Computed values

According to r²SCAN, tetragonal Ta5Ir4Au (P4/mmm) has a ΔEf of -0.53 eV per atom.
According to r²SCAN, hexagonal NbCu2 (P6/mmm) has a magnitude of the Cu quadrupole coupling constant of 12.7 MHz and a highest Cu NQR frequency of 6.35 MHz.
At the r²SCAN level, Rh2Pt3Cu3 (Immm) shows a cell volume per atom of 13.7 A^3/atom.
According to r²SCAN, hexagonal YTiSi3 (P63/mmc) has a real permittivity ε′ at 633 nm of 7.2 and an imaginary relative permittivity (2nk) at 633 nm of 18.
According to r²SCAN, tetragonal Ce5Ga2Ge (I4/mcm) has an average QTAIM charge of Ce of 0.92 e, an average QTAIM charge of Ga of -1.42 e and an average QTAIM charge of Ge of -1.74 e.
At the HSE level, SrAgBi (P63/mmc) shows a calculated bandgap energy of 0.00 eV.
According to r²SCAN, hexagonal ZnWN2 (P63/mmc) has an E(VB) − E(VB−1) of 1.14 eV.
At the r2SCAN+rVV10 level, monoclinic NaYCl4 (P2/c) shows a Vzz at the Na nucleus of -0.37 ×10²¹ V/m², an asymmetry parameter of the electric field gradient at Na of 0.18, a magnitude of the Na quadrupole coupling constant of 0.930 MHz, a highest Na NQR frequency of 0.468 MHz, a Vzz at the Y nucleus of 2.44 ×10²¹ V/m² and an asymmetry parameter of the electric field gradient at Y of 0.88.
According to r²SCAN, tetragonal Pt2ZnAl (P4/mmm) has a color coordinate L* of 76, a CIE a* of 8, a CIELAB yellow-blue coordinate b* of 6 and a colour coordinate C* (CIELAB) of 10.
According to r²SCAN, Au7Zn2 (P-3m1) has a mean Au Bader volume of 18.4 Å3 and a mean Zn Bader volume of 11.2 Å3.
According to r2SCAN+rVV10, monoclinic NbS2Br2 (C2/m) has a B/G ratio of 1.72, a compressional wave velocity of 3.31 km s⁻¹, a vt of 1.90 km s⁻¹, an average speed of sound of 2.11 km s⁻¹, a θD of 217 K and an amorphous limit of the lattice thermal conductivity of 0.47 W/mK.
According to r²SCAN, hexagonal GdAuIn (P-62m) has a volume-specific absorption cross-section σ_abs/V of a small sphere in H₂O (400–700 nm) of 16 μm²/μm³ and a volume-specific absorption cross-section σ_abs/V of a small sphere in H₂O (700–1350 nm) of 4.4 μm²/μm³.
At the r²SCAN level, hexagonal LuNi5 (P6/mmm) shows a bandwidth of hyperbolic dispersion of 0.00 eV and a mean interband ε″ (800–2500 nm) of 46.
According to r2SCAN+rVV10, C15H13Cl2N5Zn (C2/c) has a cell volume per atom of 10.5 A^3/atom.
According to r²SCAN, hexagonal Zr3Pt2AuAl3 (P-62m) has a ρλ along the worst axis of 47.2 ×10⁻¹⁶ Ω m².
At the r2SCAN+U level, MnCr2VO8 (Cmmm) shows a plasma frequency of 1.77 eV, an rms Fermi velocity ⟨v_F²⟩^(1/2) of 2.55 ×10⁵ m/s, an electrical resistivity times electron MFP of 41.7 ×10⁻¹⁶ Ω m², a smallest intraband plasma frequency of 1.46 eV, a maximum plasma energy ħω_p of 1.98 eV and a ρλ product along the best axis of 35.4 ×10⁻¹⁶ Ω m².
According to r2SCAN+rVV10, Ba2Sr2Bi2O (I4/mmm) has a calculated minimum vertical gap between the valence and conduction bands of 0.76 eV and a calculated band gap including spin-orbit coupling of 0.22 eV.
According to r²SCAN, tetragonal CaAu6Sn2 (P4/mmm) has a bandwidth of hyperbolic dispersion of 0.00 eV and a mean interband ε″ (800–2500 nm) of 38.
At the r²SCAN level, orthorhombic Y7Co2Te2 (Imm2) (remark: metallic, and in good metals electrons carry most of the heat) shows a B/G ratio of 1.73, a compressional wave velocity of 4.30 km s⁻¹, a vt of 2.46 km s⁻¹, an average speed of sound of 2.73 km s⁻¹, a θD of 272 K and an amorphous limit of the lattice thermal conductivity of 0.57 W/mK.
At the r²SCAN level, orthorhombic TaCoNiRh (Pmmm) shows a color coordinate L* of 84, a CIE a* of 0.00, a CIELAB yellow-blue coordinate b* of 1 and a colour coordinate C* (CIELAB) of 1.
According to r²SCAN, Mg2Rh2Al (P4/mbm) has a bare intraband plasma frequency ħω_p of 4.30 eV, a minimum principal-axis bare plasma energy ħω_p,min of 2.75 eV, a position of the lowest plasmon resonance of 13.61 eV, an interband transition threshold of 0.40 eV, a total solar absorptance of an opaque surface of 46 % and a daylight transmittance of a 10 nm film of 30 %.
According to HSE, P-Cu2WS4 has a calculated bandgap energy of 2.17 eV. Experiment gives Cu2WS4 (I-42m) an optical gap of 2.1 eV (roughly, at an unstated temperature, by diffuse reflectance, on a powder).
According to r²SCAN, orthorhombic Zr2PdZn3 (Fmmm) has a ρλ along the worst axis of 34.7 ×10⁻¹⁶ Ω m².
According to r²SCAN, monoclinic La3Th2UN6 (C2/m) has a n(N 2p) per atom summed over filled states of 3.9 and an EF-referenced center of mass of the occupied N 2p partial DOS of -3.32 eV.
According to r²SCAN, CoZn2Ga (Pmmn) has a volumetric mass density of 8.42 g/cc.
According to r²SCAN, trigonal BaSrZn2Ge2 (P-3m1) has a Vzz at the Ge nucleus of -3.10 ×10²¹ V/m², an asymmetry parameter of the electric field gradient at Ge of 0.00, a magnitude of the Ge quadrupole coupling constant of 14.7 MHz and a highest Ge NQR frequency of 2.45 MHz.
At the r2SCAN+rVV10 level, monoclinic MnGeSe3 (P21/m) shows a ρλ along the worst axis of 53.8 ×10⁻¹⁶ Ω m² and a spin polarization P of the electric current of 46 %.
At the r²SCAN level, HfAg2 (I4/mmm) shows a n(Hf 5d) per atom summed over filled states of 3.2, an EF-referenced center of mass of the occupied Hf 5d partial DOS of -2.60 eV, a n(Ag 4d) per atom summed over filled states of 9.7 and an EF-referenced center of mass of the occupied Ag 4d partial DOS of -5.84 eV.
According to r²SCAN, trigonal CaBe2P2 (P-3m1) has a magnitude of the Be quadrupole coupling constant of 0.058 MHz, a highest Be NQR frequency of 0.029 MHz, a Vzz at the P nucleus of -0.31 ×10²¹ V/m² and an asymmetry parameter of the electric field gradient at P of 0.00.
At the r²SCAN level, hexagonal TiRuSi (P-62m) shows a Ru–Si nearest-neighbor distance of 2.40 Å and a Ti–Si nearest-neighbor distance of 2.62 Å.
According to r2SCAN+rVV10, LiICl6 (C2/m) has an average QTAIM charge of Li of 0.91 e, an average QTAIM charge of I of 1.81 e and an average QTAIM charge of Cl of -0.45 e.
According to r²SCAN, rhombohedral MgIn4SnS8 (R3m) has a B0 of 66 GPa.